DFT results

## La2FeAlO6 (space group P4/mmm)
LDA+U results
remark: doubtful
largest spin moment on one atom: 4.070 μB

## Cs2PbSnI6 (space group Pmc2_1), +1.5% biaxial strain in the (001) plane
DFT (PBE) results
calculated smallest direct gap: 2.186 eV
observed: Cs2PbSnI6 (alloy, Pnma): band gap 1.35 eV (film, optical absorption onset)

## Li3As (space group Fm-3m)
SevenNet-0 (machine-learned potential) results
shear modulus (Hill average): 19.97 GPa
Young's modulus (Hill average): 52.28 GPa
elastic constant C11: 54.60 GPa
elastic constant C12: 41.01 GPa
elastic constant C44: 39.55 GPa
Poisson's ratio (Hill average): 0.309

## Y2Re4SiGeC2 (space group Amm2), -2.4% biaxial strain in the (001) plane
r2SCAN meta-GGA results
longest distance from C to its first shell of neighbours: 1.945 Å
strain normal to the (001) plane: 2.296 %